Pb2BaS3 (P-3m1), substitutional P impurity at the S site (next to 3 Ba and 3 Pb), dopant: P, 3.7% / r2SCAN meta-GGA / lattice parameter along the a axis: 4.337 angstrom / unit cell dimension c: 10.57 angstrom / average of the 6 shortest interatomic distances from the doping site: 3.039 angstrom / atomic volume change ΔΩ/Ω0: -0.176 %
InMg2SbN4 (Pmn21), substitutional Ag impurity at the Mg site, 1 of 16 replaced / r2SCAN meta-GGA / lattice parameter along the a axis: 6.827 angstrom / b: 5.975 angstrom / unit cell dimension c: 5.501 angstrom / average of the 4 shortest interatomic distances from the doping site: 2.255 angstrom / atomic volume change ΔΩ/Ω0: 0.732 %
Al2Fe5Si (Fmmm) / DFT (PBEsol) / lattice parameter along the a axis: 5.554 angstrom / b: 5.556 angstrom / unit cell dimension c: 11.22 angstrom
Ga5AlN4P2 (P3), S substituting for N (next to 1 Al and 3 Ga), 1 in 12 / r2SCAN meta-GGA / lattice parameter along the a axis: 5.971 angstrom / unit cell dimension c: 5.608 angstrom / average of the 4 shortest interatomic distances from the doping site: 2.395 angstrom / atomic volume change ΔΩ/Ω0: 4.038 %
YIn2N3 (Immm) / r2SCAN meta-GGA / lattice parameter along the a axis: 3.359 angstrom / b: 4.814 angstrom / unit cell dimension c: 9.909 angstrom / density ρ: 7.473 g/cm^3 / mean nearest-neighbour (NN) spacing: 2.333 angstrom / average distance from Y to its 6 nearest neighbors: 2.396 angstrom
HgSrO2 (R-3m), substitutional Bi impurity at the Hg site, 1 of 7 replaced / r2SCAN meta-GGA / lattice parameter along the a axis: 3.854 angstrom / unit cell dimension c: 19.05 angstrom / average of the 2 shortest interatomic distances from the doping site: 2.075 angstrom / atomic volume change ΔΩ/Ω0: 0.302 %
Ti3Nb2HfC6 (C2/m), substitutional B impurity at the C site (site 2 of 2), 1 of 18 replaced / r2SCAN meta-GGA / lattice parameter along the a axis: 5.452 angstrom / b: 9.441 angstrom / unit cell dimension c: 5.426 angstrom / average of the 6 shortest interatomic distances from the doping site: 2.251 angstrom / atomic volume change ΔΩ/Ω0: 0.577 %
ZrHf2SiC4 (P3m1), substitutional Al impurity at the Si site, 1 of 4 replaced / r2SCAN meta-GGA / lattice parameter along the a axis: 3.539 angstrom / unit cell dimension c: 10.83 angstrom / mean shortest interatomic distance from the doping site: 1.985 angstrom / atomic volume change ΔΩ/Ω0: 0.452 %
Al5InP4Sb2 (P1) / r2SCAN meta-GGA / lattice parameter along the a axis: 4.066 angstrom / b: 8.175 angstrom / unit cell dimension c: 9.121 angstrom
SnCa2GeSe4 (P2/m), substitutional Al impurity at the Ge site, 1 of 4 replaced / r2SCAN meta-GGA / lattice parameter along the a axis: 7.229 angstrom / b: 4.161 angstrom / unit cell dimension c: 7.272 angstrom / average of the 6 shortest interatomic distances from the doping site: 2.842 angstrom / atomic volume change ΔΩ/Ω0: -0.440 %
Na3AlAs2 (Ibam) / r2SCAN meta-GGA / lattice parameter along the a axis: 6.933 angstrom / b: 13.55 angstrom / unit cell dimension c: 6.168 angstrom; vs experimental value: a = 6.895, b = 13.604 Å (diffraction, on the paper's own axes)
BaMnRhP2 (I-4m2) / DFT (PBEsol) / lattice parameter along the a axis: 3.913 angstrom / unit cell dimension c: 12.09 angstrom
Ga2In5As7 (Cm), substitutional Ge impurity at the Ga site (site 1 of 2), 1 of 6 replaced / r2SCAN meta-GGA / lattice parameter along the a axis: 7.360 angstrom / b: 4.251 angstrom / unit cell dimension c: 24.33 angstrom / average of the 4 shortest interatomic distances from the doping site: 2.569 angstrom / atomic volume change ΔΩ/Ω0: 0.729 %
IrO2 (Pa-3), Zn substituting for Ir, 1 in 16 / r2SCAN meta-GGA / lattice parameter along the a axis: 4.882 angstrom / average of the 6 shortest interatomic distances from the doping site: 2.064 angstrom / atomic volume change ΔΩ/Ω0: 0.042 %
Co2Fe2Mn (C2/m) / DFT (PBEsol) (remark: doubtful) / lattice parameter along the a axis: 4.226 angstrom / b: 2.440 angstrom / unit cell dimension c: 10.09 angstrom / density ρ: 9.172 g/cm^3 / mean nearest-neighbour (NN) spacing: 2.431 angstrom / average distance from Co to its 12 nearest neighbors: 2.447 angstrom
RhRu2Ta (P4/mmm) / r2SCAN meta-GGA / lattice parameter along the a axis: 3.853 angstrom / unit cell dimension c: 3.899 angstrom